First-principles data

gallium tantalate (Cmmm, #65), uniaxial strain ε = +3% along [010]; vdW-DF2; strain energy per atom 5.275 meV per atom; uniaxial stress (tension positive) 4.728 GPa
Ta2ZrNbN4 (Pmm2, #25); r2SCAN; formation energy per atom -1.41 eV per atom
PbSn2Si5 (P-42m, #111), uniaxial strain ε = -2.25% along [001]; PBEsol; mean density of states in a window of roughly ±0.2 eV centred on E_F 0.030 states/eV per atom; strain energy per atom 2.830 meV per atom; uniaxial stress (tension positive) -1.534 GPa
V5ZrO3 (P31m, #157), in the ZrAg5O3 lattice; PBEsol (remark: doubtful: the run may have ended in a false, metastable or unconverged electronic or spin state); magnetic moment 0.41 μ_B/atom
BaGeSb (P-6m2, #187); PBEsol; formation energy per atom -0.61 eV per atom
AlZn2PdPt2Ti3 (Amm2, #38); r2SCAN; mean density of states in a window of roughly ±0.2 eV centred on E_F 0.585 states/eV per atom
Cu2MgGeTeSe3 (Cm, #8); r2SCAN; mean separation ⟨d⟩ between selenium and its 4 closest neighbors 2.464 Å; mean separation ⟨d⟩ between tellurium and its 4 closest neighbors 2.623 Å
PbTlTeCl (R3m, #160); vdW-DF-cx; calculated lowest direct band-gap energy E_dir 0.824 eV
Al2S2Se (Imm2); MACE-MPA-0+D3(BJ) (machine-learned potential); G_H 24.28 GPa; VRH Young's modulus 62.08 GPa; isotropic Poisson ratio (VRH) 0.279; v_L (polycrystal) 5.180 km s⁻¹; polycrystalline transverse sound velocity 2.870 km s⁻¹; θ_D from the mean sound velocity 338.6 K
TlPO4 (I-4); WC; elastic constant C11 27.69 GPa; elastic constant C12 15.54 GPa; elastic constant C13 19.82 GPa; elastic constant C33 17.36 GPa; elastic constant C44 7.55 GPa
Cd2SrBa2 (P-3m1, #164); r2SCAN; atomic volume 42.6 A^3/atom
Ir2LaB2N (I4/mmm, #139), uniaxial strain ε = -0.8% along [001]; SevenNet-0 (machine-learned potential); atomic volume 13.1 A^3/atom
gamma-TaNO; MACE-MPA-0 (machine-learned potential); atomic volume 13.9 A^3/atom [experiment: volume 13.51 Å³/atom (diffraction)]
Y2AgAsTe2 (I-4m2, #119); r2SCAN; minimum optical phonon frequency ω_min at the Γ point (imaginary modes negative) 22.77 cm-1
titanium monofluoride (R-3m, #166); PBEsol+DMFT; maximum long-time d-shell magnetic moment in the paramagnetic phase 0.086 μ_B; max. instantaneous d moment 1.551 μ_B; quasiparticle mass renormalization 1.251
Cu2MgGeTe2Se2 (Fmm2, #42); PBEsol; G_H 20.85 GPa; VRH Young's modulus 55.69 GPa; maximum phonon frequency at Γ (simulation cell) 264.6 cm-1; ΔH_mix relative to MgCu2GeSe4 (I-42m) and MgCu2GeTe4 (I-42m) 15.80 meV per atom; isotropic Poisson ratio (VRH) 0.335; v_L (polycrystal) 3.981 km s⁻¹
IrTaHf2 (P4/mmm, #123), in the Hf2TaNi lattice; HSE06; mean density of states in a window of roughly ±0.2 eV centred on E_F 0.729 states/eV per atom; average v_F 3.756 10⁵ m/s
Rb2KP (Fm-3m, #225); HSE06; calculated lowest direct band-gap energy E_dir 1.372 eV; hole effective mass (harmonic mean over directions) 1.164 mₑ
LiAgCdSiSe3Te (P1); optB88-vdW (remark: doubtful: it includes the strain energy of another functional's geometry); formation energy per atom -0.51 eV per atom
ordered ZrS0.5Se0.5Te (P3m1, #156); rVV10; atomic volume 28.0 A^3/atom
BaPdSi2 (R-3m); PET-OMAD-S (machine-learned potential); compression modulus 69 GPa
lanthanum trialuminide (Pm-3m, #221); HSE06 (remark: doubtful); mean density of states in a window of roughly ±0.2 eV centred on E_F 0.370 states/eV per atom; average v_F 7.398 10⁵ m/s
MgY2Cu (P4mm); AM05; calculated VBM–CBM gap 0.00 eV
NiPtSi (P4/nmm, #129); LDA; calculated VBM–CBM gap 0.00 eV [experiment: NiPtSi (P-62m): band gap 0 eV (metallic, no gap)]